Simulation summary

Formula	Space group	System	Functional	Remark	Result	experiment
ilmenite-type MgGeO3	R-3	at 2.5 GPa	DFT (PBE)	doubtful: the cell isn't fully relaxed	directionally averaged hole effective mass (harmonic mean) 2.110 m_e	-
Cl3In	-	2D slab	DFT-LDA	-	E_vac − E_VBM 8.36 eV	-
ordered TiTa0.5Nb0.5Si4	Cm, #8	ε_[001] = -0.5%, uniaxial	PET-MAD-S 1.6 (machine-learned potential)	-	cell volume per atom 14.3 Å³ per atom	-
ZrRuN2	R-3m	+2% biaxial strain in the (0001) plane	PET-OMAD-S+D3(BJ) (machine-learned potential)	-	cell volume per atom 10.4 Å³ per atom	-
Co10LaNd	Pmmm, #47	(100) plane strained biaxially by -0.5%	DFT (PBE)	-	total magnetic moment per atom 1.39 μB/atom	-
HgS6SnSr4	P-3m1, #164	-	PET-OMat-S (machine-learned potential)	-	cell volume per atom 26.5 Å³ per atom	-
Ag2CuMn	P4/mmm, #123	-	DFT (PBE)	not the ground state	mass density 8.800 g/cm3; avg. NN distance r_NN 2.737 angstrom; a-axis length 2.954 angstrom; c lattice constant 7.230 angstrom; average Ag-site bond length (12 nearest neighbors) 2.826 angstrom	-
ordered Al0.5In1.5NAs	Pm, #6	ε_[100] = -0.75%, uniaxial	PET-OMat-S (machine-learned potential)	-	cell volume per atom 19.6 Å³ per atom	-
Si	-	-	rSCAN	-	cell volume per atom 20.1 Å³ per atom	volume 20.02 Å³/atom (300 K, diffraction)
GeRu	P63/mmc, #194	wurtzite starting geometry	B3LYP	-	theoretical band-gap energy 0.00 eV	GeRu (B20 cubic, P213): band gap 0.15 eV (ceramic, electrical resistivity)
Co6CuRhTa4	Cm, #8	(100) plane strained biaxially by -2.4%	DFT (PBEsol)	-	maximum first-shell Co–neighbour separation r_max 3.006 angstrom; strain perpendicular to the (100) plane 2.212 %	-
Lu2MgO4	I4/mmm, #139	pressure: 4.5 GPa	HSE06@PBE	-	theoretical minimum direct energy gap 5.508 eV	-
hexagonal La2O2S	P-3m1	-2.4% uniaxial strain along [0001]	DFT (PBEsol)	-	electron effective mass m* 0.93 m_e	-
ordered Ta1.5Nb0.5O5	Pm, #6	ε_[010] = -1%, uniaxial	MACE-MPA-0 (machine-learned potential)	-	cell volume per atom 14.2 Å³ per atom	-
Cr2Mn4VW	R-3m, #166	-	PET-OMAD-S (machine-learned potential)	-	cell volume per atom 11.5 Å³ per atom	-
AlB2N3	Cm, #8	ε_[001] = -1%, uniaxial	DFT (PBE)	-	ε_s 8.6	-